Simulation summary

Task: estimate the MACE-MPA-0 (machine-learned potential) result for tetragonal MnIr2Zn (space group No. 123) (remark: not the ground state).
Answer: volume per atom 13.9 Å³ per atom

Measurements on HfGeSe (P4/nmm) find a volume of 18.61 Å³/atom (diffraction).
Task: estimate the GGA-PBEsol result for tetragonal HfGeSe (space group No. 129).
Answer: volume per atom 18.4 Å³ per atom

Measurements on unstrained LuVO4 (I41/amd) find a volume of 12.80 Å³/atom (298 K, diffraction).
Q: What does r2SCAN meta-GGA give for scheelite lutetium orthovanadate (+1.6% biaxial strain in the (001) plane)?
A: The volume per atom is 11.6 Å³ per atom.

Q: What does GGA-PBEsol give for tetragonal Pt3PdNi4 (space group No. 99)?
A: The volume per atom is 12.8 Å³ per atom.

Q: What does r2SCAN meta-GGA give for tetragonal FePd3Ni4 (space group No. 139)?
A: The volume per atom is 12.5 Å³ per atom.

Q: What does MACE-MPA-0 (machine-learned potential) give for cubic Ir21B6Sn2 (space group No. 225)?
A: The volume per atom is 13.1 Å³ per atom.

Task: estimate the r2SCAN meta-GGA result for tetragonal Mn4AuAl5 (space group No. 123) (remark: doubtful).
Answer: volume per atom 14.0 Å³ per atom

Task: estimate the TPSS result for tetragonal Mg4In3Sn (space group No. 123).
Answer: volume per atom 23.2 Å³ per atom

Q: What does GGA-PBEsol give for Ni5AuIn9 (space group P31m)?
A: The volume per atom is 18.0 Å³ per atom.

When unstrained RbCaH3 (Pm-3m) is measured, the volume is 18.80 Å³/atom (diffraction).
Task: estimate the HSE03 result for RbCaH3 (space group Pm-3m) (+1.6% biaxial strain in the (001) plane).
Answer: volume per atom 19.1 Å³ per atom

Q: What does PET-OMat-S (machine-learned potential) give for orthorhombic CoGeNi2Si4 (space group No. 25)?
A: The volume per atom is 13.2 Å³ per atom.

Q: What does r2SCAN+rVV10 give for orthorhombic FeSn2TaO8 (space group No. 71) (remark: not the ground state)?
A: The volume per atom is 11.6 Å³ per atom.